Calculated properties

At the DFT (PBEsol) level, LiNiOS (R3m) shows a formation energy per atom of -1.00 eV per atom.
At the r2SCAN+rVV10 level, Ge2 Hf1 Si2 Ti1 (F222) shows a formation energy per atom of -0.45 eV per atom.
According to DFT (PBEsol), TaNbCN (P3m1) has a formation energy per atom of -0.84 eV per atom.
At the r2SCAN+rVV10 level, Al2 As1 Ga1 P1 Sb1 (P1) shows a formation energy per atom of -0.45 eV per atom.
According to MACE-MPA-0 (machine-learned potential), Ge1 Si7 (P-43m) has a formation energy per atom of 0.01 eV per atom.
At the rev-vdW-DF2 level, a sheet of Mo1 S1 Te3 W1 (Pmc2_1) (1 monolayer) shows a formation energy per atom of -0.26 eV per atom.
At the SCAN level, Al8 C3 Ge1 Si2 (Cm) (remark: doubtful: it includes the strain energy of another functional's geometry) shows a formation energy per atom of 0.10 eV per atom.
At the DFT (LDA) level, Pb3 S1 Se4 Sn2 (R3m) (remark: doubtful: it includes the strain energy of another functional's geometry) shows a formation energy per atom of -0.45 eV per atom.
At the SevenNet-0+D3(BJ) (machine-learned potential) level, Bi1 Sb3 Te6 (Cm) shows a formation energy per atom of -0.17 eV per atom.
At the rev-vdW-DF2 level, GeBiSbTe4 (R3m) shows a formation energy per atom of -0.14 eV per atom.
According to RPBE+D3, SrCaSn (Pnma) (remark: doubtful: it includes the strain energy of another functional's geometry) has a formation energy per atom of -0.64 eV per atom.
At the PET-MAD-S 1.6 (machine-learned potential) level, N1 Zr2 (P4_2/mnm) shows a formation energy per atom of -1.42 eV per atom.
According to MACE-MPA-0 (machine-learned potential), TiNi3-type ThPd3 (P63/mmc) has a formation energy per atom of -0.95 eV per atom. Measurements on ThPd3 (P63/mmc) find a formation enthalpy of -344 kJ/mol (give or take 0.033, by high-temperature direct synthesis calorimetry).
According to PET-OMAD-S+D3(BJ) (machine-learned potential), a sheet of In2 S1 Se2 (Cm) (1 monolayer) has a formation energy per atom of -0.44 eV per atom.
At the DFT (PBE) level, RhPtAl2 (P4/mmm) shows a formation energy per atom of -1.00 eV per atom.
At the vdW-DF-C09 level, Al1 Ga1 In3 N5 (Cm) shows a formation energy per atom of -0.56 eV per atom.